Computed values

We ran DFT (PBE) on the (110) surface of zinc-blende CdTe in F-43m (11.6 Å film) (remark: doubtful: it includes the strain energy of another functional's geometry) and found that its surface energy γ is 0.2 J m⁻².
We ran DFT (PBEsol) on the (11-20) facet of InGaNAs in #156 (3.8 Å film) and found that its surface energy γ is 0.5 J m⁻².
When Au substituting for Cu in NiAs-type SnCu in P63/mmc (12.5% Au) is calculated with DFT (PBE), the electronic density of states near the Fermi level (within about 0.4 eV) is 0.314 states/eV per atom.
We ran r2SCAN+rVV10+SOC on SnGeF4 in P21 and found that its hole eff. mass (directional harmonic avg.) is 2.634 m_e.
We ran MACE-MPA-0 (machine-learned potential) on the (100) facet of IrNiGe₂ in #31 (7.2 Å film) and found that its surface energy γ is 1.4 J m⁻².
When In₃P₂As in #156 is calculated with DFT (LDA), the calculated gap between the highest occupied and lowest unoccupied levels is 0.160 eV.
When the (010) facet of NiFe in #65 (5.4 Å film) is calculated with DFT (PBE), the net magnetization is 1.8 μB/atom.
When Na₃Li₃ZnGa₂ in #8 is calculated with AM05 (remark: doubtful: it includes the strain energy of another functional's geometry), the ΔE_mix vs. C2/m Na₆ZnGa₂ and C2/m Li₆ZnGa₂ is 46.92 meV/atom.
We ran DFT (LDA) on the (110) facet of chalcopyrite CuTlSe₂ (8.3 Å film) (remark: doubtful: it includes the strain energy of another functional's geometry) and found that its surface energy γ is 0.5 J m⁻².
When NbSiC2 in P63mc is calculated with DFT (LDA), the lattice constant a is 3.162 Å and the unit-cell parameter c is 10.97 Å.
We ran EAM (force field) on Al2Cu in Pmmm and found that its mean atomic volume is 14 Å3/atom. Experiment gives Al2Cu (I4/mcm) a volume of 14.96 Å³/atom (diffraction).
We ran HSEsol on the (110) surface of zinc-blende InSb in F-43m (11.7 Å film) and found that its ionization potential is 5.0 eV. Measurements on it find an ionisation energy of 4.84 eV (single crystal, (110) face, 1x1 surface).
We ran DFT (r2SCAN) on Ga₂TaNbO₈ in #122 and found that its formation energy per atom is -2.6 eV atom⁻¹.
When Sr₂Cu₆P₅ in #139 is calculated with PET-OMAD-S (machine-learned potential), the mean atomic volume is 15 Å3/atom. Experimentally, it has a volume of 16.06 Å³/atom (293 K, diffraction).
When In₃AlGaN₂As₃ in #8 is calculated with DFT (PBEsol) (remark: doubtful: it includes the strain energy of another functional's geometry), the formation energy per atom is -0.2 eV atom⁻¹.
When the (100) surface of Ti2VMoN2 in Imm2 (6.0 Å film) is calculated with DFT (PBEsol), the WF is 3.7 eV.
We ran DFT (LDA) on the (100) facet of ordered PtGe₀.₅Si₀.₅ in #31 (5.4 Å film) (remark: doubtful: it includes the strain energy of another functional's geometry) and found that its surface energy γ is 1.6 J m⁻².
When an atomically thin sheet of SnPtS₄ is calculated with r2SCAN+rVV10, the conduction band minimum below the vacuum level is 5.0 eV.
When the (100) facet of HfTi₅N₆ in #12 (13.6 Å film) is calculated with DFT (PBEsol), the average nearest-neighbor distance is 2.053 Å, the geometric slab thickness excluding atomic radii is 12.00 Å and the smallest interatomic separation is 1.965 Å.
We ran MS2 on the (0001) facet of Ru (12.7 Å film) (remark: doubtful: it includes the strain energy of another functional's geometry) and found that its surface energy γ is 3.0 J m⁻².
We ran DFT (PBEsol) on substitutional Bi on the Ge site (next to 3 Ge and 1 Si) in Ge₃Si₂C in #156 (1 in 12) and found that its electronic density of states near the Fermi level (within about 0.4 eV) is 0.186 states/eV per atom.
When the neutral H interstitial in C15 ZrV₂ in #227 (24-atom cell) is calculated with DFT (PBEsol) (remark: doubtful), the electronic density of states near the Fermi level (within about 0.4 eV) is 1.559 states/eV per atom.
We ran PW91 on In3GaP4 in P-43m (remark: doubtful: it includes the strain energy of another functional's geometry) and found that its ΔE_mix vs. F-43m GaP and F-43m InP is 16.67 meV/atom.
We ran DFT (PBEsol) on Sn₃STe₂ in #164 and found that its formation energy per atom is -0.3 eV atom⁻¹.